First-principles data

When GdNi4B [P6/mmm] is calculated with r2SCAN meta-GGA, the energy of formation is -0.44 eV/atom.

When Mg2C3 [No. 12] is calculated with HSE06 hybrid DFT, the calculated band gap is 2.30 eV.

When Y4PtSe3 [No. 63] is calculated with optB86b-vdW, the calculated band gap is 0.00 eV.

We ran r2SCAN meta-GGA on B-Nb2O5 [No. 15] and found that its electronic permittivity by r2SCAN is 5.53.

When hexagonal HgO is calculated with r2SCAN+rVV10, the energy of formation is -0.45 eV/atom. Experimentally, it has a formation enthalpy of -90.5 kJ/mol, or -0.469 eV/atom (yellow, hexagonal).

When ScZr2In [No. 139] is calculated with DFT (PBEsol), the shear modulus is 44 GPa and the Young's modulus is 114 GPa.

When ordered Sb2Se2.25S0.75 [No. 2] is calculated with HSE06+D3, the net moment is 0.00 μB/atom.

We ran r2SCAN+rVV10 on Hg7Cd24WTe32 [No. 16] and found that its calculated band gap is 0.00 eV.

When LiZr3Te6 [No. 162] is calculated with optB86b-vdW, the energy of formation is -0.95 eV/atom.

When Sr4IrZn3 [No. 25] is calculated with r2SCAN meta-GGA, the volume is 29.5 Å³/atom.

We ran PBEsol ΔSCF, scaled to measurement on CF-type CaAl2O4 and found that its estimated energy of Ce³⁺'s lowest 4f-5d absorption is 2.62 eV.

When AlB2-type TaB2 [No. 191] is calculated with DFT-LDA, the calculated band gap is 0.00 eV. When TaB2 (P6/mmm) is measured, the band gap is 0 eV (metallic, no gap).